Simulation summary

Task: estimate the r²SCAN result for ZrCrSi (Pnma).
Answer: bulk modulus 126 GPa

Task: estimate the r2SCAN+rVV10 result for Ag2 Al1 Li1 (Fm-3m).
Answer: elongation of the equilibrium shape 1, flatness of the equilibrium shape 1, mean surface energy of the equilibrium shape 1.21 J/m², formation energy of a 5 nm particle -0.062 eV per atom and sphericity of the equilibrium shape 0.97

Q: What does r²SCAN give for C2 Hf1 Nb1 (C2/m)?
A: The density is 10.39 g/cm³, the energy above competing phases is 0 meV/atom and the states at Fermi level is 0.26 per eV per atom.

Q: What does r2SCAN, against HSE06's band edges give for a Mg interstitial (Mg_i) in Mo1 O5 Zr1 (C2/c)?
A: The defect's deepest level, from the nearer band edge is 1.07 eV.

Task: estimate the r²SCAN result for Al4 Gd2 Mn1 Si2 (I4/mmm).
Answer: calculated band gap 0.00 eV

Q: What does r²SCAN give for Sr8Pd23NbO32 (Imm2)?
A: The formation energy is -1.36 eV per atom.

Q: What does r2SCAN+rVV10 give for Au2 Cd1 Se4 Sn1 (I-42m)?
A: The formation energy is -0.23 eV per atom.

Q: What does RPBE give for a (010)-oriented Ga3 Pt4 Y2 surface (Cmce)?
A: The adsorption energy of H by RPBE is -0.36 eV.

Task: estimate the r2SCAN+rVV10 result for Na1 Rh2 Sb1 (Fm-3m).
Answer: density 9.33 g/cm³, energy above competing phases 108 meV/atom, cohesive energy 4.18 eV/atom and states at Fermi level 0.51 per eV per atom

Task: estimate the r²SCAN result for Ac1 Ca1 In1 (P63/mmc).
Answer: net magnetic moment 0.00 μB per atom

Task: estimate the r²SCAN result for a dilute Ge solute in La27Pt17Ge (P1).
Answer: heat of solution of the dopant -1.62 eV, heat of solution of the dopant at saturation 0.41 eV, change of volume by one atom of the dopant 4.8 Å³ and binding energy of the dopant with a vacancy 0.08 eV

Q: What does r2SCAN+rVV10 give for As1 In2 P1 (P-4m2)?
A: The calculated band gap is 0.56 eV.

Experiment gives B2 Ca1 O6 Sn1 (R-3) a volume of 10.96 Å³/atom (diffraction).
Task: estimate the r2SCAN+U result for B2 Ca1 O6 Sn1 (R-3).
Answer: volume 11.0 Å³ per atom

Task: estimate the r²SCAN result for a (211)-oriented Cu1 N2 Sr2 surface (I4/mmm).
Answer: surface energy 0.82 J/m²

Q: What does r²SCAN give for InZr4N3 (P63/mmc)?
A: The density is 7.36 g/cm³, the energy above competing phases is -3 meV/atom, the cohesive energy is 6.52 eV/atom and the states at Fermi level is 0.25 per eV per atom.

Task: estimate the r²SCAN result for Ca1 Ge2 Pd5 (Immm).
Answer: formation energy -0.63 eV per atom